compound; symmetry; case; method; result; experimental value
CoVI5; P-1, triclinic; -; r2SCAN+U+rVV10; formation enthalpy -0.44 eV per atom; -
Gd2RhAl3; P63/mmc, hexagonal; -; DFT (PBE); "theoretical density 7.01 g cm⁻³; signed distance to the hull of all other phases (positive above) -1 meV/atom; cohesive energy (E_coh) 4.61 eV per atom; electronic DOS g(E_F) 0.61 per eV per atom"; -
Na2W4O13; P-1, triclinic; -; HSE06 hybrid DFT; computed lowest direct bandgap 3.85 eV; -
Sr2Lu6O11; C2/m, monoclinic; -; HSE06 hybrid DFT; atomic volume 14.1 Å³ per atom; -
YP5; P21/m, monoclinic; -; r2SCAN+rVV10; magnetic moment per atom 0.00 Bohr magnetons per atom; -
KFeBr3; Pnma, orthorhombic; -; r2SCAN+rVV10; "theoretical density 4.13 g cm⁻³; signed distance to the hull of all other phases (positive above) -24 meV/atom; cohesive energy (E_coh) 3.30 eV per atom"; -
KCu3Se2; P-3m1, trigonal; -; r2SCAN meta-GGA; optical dielectric constant calculated with r2SCAN 5.66; -
AlAcF6; R-3m, rhombohedral; -; HSE06 hybrid DFT; computed bandgap 9.95 eV; -
NbFeH3; Cmcm, orthorhombic; -; r2SCAN meta-GGA; atomic volume 7.3 Å³ per atom; -
Ba2LaAs2; R-3m; -; r2SCAN+rVV10; atomic volume 41.9 Å³ per atom; -
Ni(UO2)2(PO4)2·12H2O; P-1, triclinic; -; r2SCAN+rVV10; atomic volume 9.7 Å³ per atom; volume 10.12 Å³/atom (diffraction)
Li4SiS4; C2/c, monoclinic; -; r2SCAN meta-GGA; computed lowest direct bandgap 4.00 eV; -
YInSe2; R-3m, rhombohedral; -; r2SCAN+rVV10; "theoretical density 5.36 g cm⁻³; signed distance to the hull of all other phases (positive above) 33 meV/atom; cohesive energy (E_coh) 4.60 eV per atom"; -
Li5Sc2Zr3S10; P3m1, trigonal; -; r2SCAN meta-GGA; magnetic moment per atom 0.00 Bohr magnetons per atom; -
TlAg2SrTe4; I4mm, tetragonal; -; r2SCAN+rVV10; magnetic moment per atom 0.00 Bohr magnetons per atom; -
MoN; P63mc, hexagonal; NSP calculation; r2SCAN meta-GGA; formation enthalpy -0.38 eV per atom; MoN (phase not stated): formation enthalpy -17 kcal/mol
Cs2Zn3TeS3; Cc; -; r2SCAN+rVV10; atomic volume 27.5 Å³ per atom; -
Cr5F13; C2/m, monoclinic; -; HSE06 hybrid DFT; magnetic moment per atom 0.00 Bohr magnetons per atom; -
MgIn2Te4; I-42m, tetragonal; -; HSE06 hybrid DFT; computed bandgap 1.53 eV; -
TiAl2; P63/mmc, hexagonal; -; r2SCAN meta-GGA; atomic volume 15.8 Å³ per atom; TiAl2 (Cmmm): volume 16.09 Å³/atom (diffraction)
SrMnSb2; Pnma, orthorhombic; -; DFT (PBE); computed bandgap 0.00 eV; -
NaYIn2F6; Fm-3m, cubic; -; DFT (PBE); "theoretical density 4.19 g cm⁻³; signed distance to the hull of all other phases (positive above) 78 meV/atom; cohesive energy (E_coh) 4.49 eV per atom"; -
Ag5Fe3Al2S10; C222, orthorhombic; -; r2SCAN meta-GGA; "theoretical density 4.27 g cm⁻³; signed distance to the hull of all other phases (positive above) 18 meV/atom; cohesive energy (E_coh) 3.87 eV per atom"; -
TaMoO4; P21/c, monoclinic; -; r2SCAN+U; magnetic moment per atom 0.00 Bohr magnetons per atom; -